First-principles data

formula	space group	system	functional	result	measured
antimony trisulfide (Sb2S3)	R-3m	-	LDA	elastic modulus C44 39.71 GPa; Hill-averaged Poisson ratio 0.232	-
Ge3Bi2Te6	R3m	-0.5% biaxial strain in the (0001) plane	r2SCAN+rVV10	a 4.223 Å; unit-cell parameter c 65.06 Å; density 6.949 g/cc; mean nearest-neighbour (NN) spacing 2.934 Å; smallest first-neighbour distance of tellurium 2.807 Å; longest Te bond length in the first coordination shell 3.269 Å	unstrained Ge3Bi2Te6 (R3m): density = 7.15 g/cm³ (directly measured density); unstrained Ge3Bi2Te6 (R3m): a = 4.273 Å (powder X-ray diffraction)
PbZr3O4F6	Fm-3m	pressure: 4 GPa	HSE06@PBE	calculated E_g (direct) 4.968 eV	-
ZnCdIn4Se8	C2	uniaxial strain ∥ [001]: -1%	HSE06@PBE	calculated electronic band gap 1.71 eV	-